First-principles data

[LDA] RuNiAl2 in P4/mmm, ε_[001] = +1.2%, uniaxial: cell volume per atom = 12.3 Å^3/atom
[PBEsol] β-tin nitride in P6_3/m: ΔEf = 0.12 eV atom⁻¹
[PBE] Cd2ZnTe3 in Cmc2_1, -1% equibiaxial strain in (010): conduction-band effective mass = 0.07 m0
[SevenNet-l3i5 (machine-learned potential)] ZrPtS2Se2 in P3m1 (remark: doubtful: it includes the strain energy of another functional's geometry): ΔEf = -0.88 eV atom⁻¹
[PET-OMat-S (machine-learned potential)] Ag4CuNiSn2 in P-4m2: arithmetic mean of the Voigt and Reuss shear moduli = 17.49 GPa, Hill Young's modulus EH = 49.13 GPa, C11 = 119.9 GPa, C12 = 57.68 GPa, C13 = 82.84 GPa, C33 = 88.00 GPa
[vdW-DF-C09] wurtzite beryllium telluride, -1.5% equibiaxial strain in (0001): total energy per atom referenced to zero strain = 6.253 meV/atom, mean in-plane normal stress in the tension-positive convention = -2.284 GPa
[optB88-vdW] Fe2IrNi5 in I4/mmm, external pressure of 16 GPa: net magnetic moment μ = 1.12 μB per atom
[PBE] Y6AlGaN8 in C2/m: cell volume per atom = 13.3 Å^3/atom
[LDA] GeScSb3S7 in P3m1, -3% uniaxial strain along [0001], other dimensions held: total energy per atom referenced to zero strain = 3.719 meV/atom, uniaxial stress (+ tensile, − compressive) = -2.006 GPa
[revPBE] SnGeSi4 in Imm2, +1.5% equibiaxial strain in (001): calculated bandgap = 0.29 eV
[PBEsol] SrCaTi2O6 in I-42m, +1.6% equibiaxial strain in (001) (remark: doubtful): conduction-band effective mass = 1.33 m0
[PW91] IrCo3 in Pm-3m, in the unit cell of TaCo3: calculated bandgap = 0.00 eV
[r2SCAN] Fe4S2TeSe in P-6m2 (remark: doubtful: it includes the strain energy of another functional's geometry): ΔEf = 0.14 eV atom⁻¹
[vdW-DF-cx] LaYC2I2 in Cm, +3.6% biaxial strain in (001), no Poisson relaxation: density of states N(E) averaged over approximately EF ± 0.2 eV = 0.310 states/eV per atom, total energy per atom referenced to zero strain = 18.18 meV/atom, mean in-plane normal stress in the tension-positive convention = 2.868 GPa
[vdW-DF-cx] TaVWN3 in Amm2, external pressure of 3 GPa: density of states N(E) averaged over approximately EF ± 0.2 eV = 0.406 states/eV per atom
[MACE-MPA-0 (machine-learned potential)] Al4PAs2Sb in Pm (remark: without LO-TO splitting): highest-frequency Γ mode without LO–TO splitting = 382 cm⁻¹
[PBEsol] PtPdTe2S2 in P2/m: ΔEf = -0.36 eV atom⁻¹
[HSE06] Pb2ZrTiO6 (PZT 50/50) in P4/mmm: calculated bandgap = 3.59 eV
[rev-vdW-DF2] GeO in Cmc21, at 4 GPa: hole effective mass (harmonic mean over directions) = 1.200 m0
[PBEsol] MgNiZn in Imma, at 3 GPa: cell volume per atom = 13.7 Å^3/atom
[r²SCAN+rVV10] ThFe2 in Fd-3m, external pressure of 3 GPa: cell volume per atom = 16.7 Å^3/atom; vs lab value: ThFe2 (I4/mmm) at ambient pressure: volume = 26.69 Å³/atom (diffraction)
[PBEsol] Mn3SnN in Pm-3m: cell volume per atom = 11.1 Å^3/atom
[PBEsol] CdF2 (cadmium fluoride) in P4_2/mnm, +2.4% equibiaxial strain in (001): lattice parameter a = 5.243 Å, unit-cell parameter c = 3.436 Å, ρ_calc = 5.288 g/cc, average nearest-neighbor distance = 2.245 Å, shortest bond length from Cd to its first coordination sphere = 2.245 Å, d_max from Cd to its first coordination shell = 2.263 Å; vs lab value: unstrained CdF2 (Fm-3m): density = 6.3 g/cm³ (298 K)
[r2SCAN] BaCaOS in Cmcm: lowest ω_opt(Γ) (< 0 if imaginary) = -88.81 cm⁻¹, orientationally averaged electronic relative permittivity εr,∞ = 4.215, n_avg (long-wavelength limit, mean over directions) = 2.053
[revPBE] WMoIrPt in Pmm2, +2% axial strain along [001] at fixed cross-section: density of states N(E) averaged over approximately EF ± 0.2 eV = 0.521 states/eV per atom, mean Fermi speed = 5.210 10⁵ m/s
[PBEsol] WP2 in C2/m, +2% biaxial strain in the (100) plane: density of states N(E) averaged over approximately EF ± 0.2 eV = 0.271 states/eV per atom, total energy per atom referenced to zero strain = 13.79 meV/atom, mean in-plane normal stress in the tension-positive convention = 7.489 GPa
[SevenNet-0 (machine-learned potential)] ZrGe3O8 in Immm: cell volume per atom = 10.7 Å^3/atom
[LDA+U] La2PtO4 in I4/mmm, external pressure of 2 GPa: calculated bandgap = 0.00 eV
[r2SCAN] LaFeSi in P4/nmm, +1% uniaxial strain along [110], other dimensions held: density of states N(E) averaged over approximately EF ± 0.2 eV = 0.913 states/eV per atom, total energy per atom referenced to zero strain = 1.332 meV/atom, uniaxial stress (+ tensile, − compressive) = 2.055 GPa
[PBE] Mn4CoP in P4/mcc: cell volume per atom = 10.9 Å^3/atom
[HSE06@PBE] α-quartz-type gallium arsenate: calculated bandgap = 5.14 eV
[PBE+D3(BJ)] SbNbSe4 in P-6m2: cell volume per atom = 22.8 Å^3/atom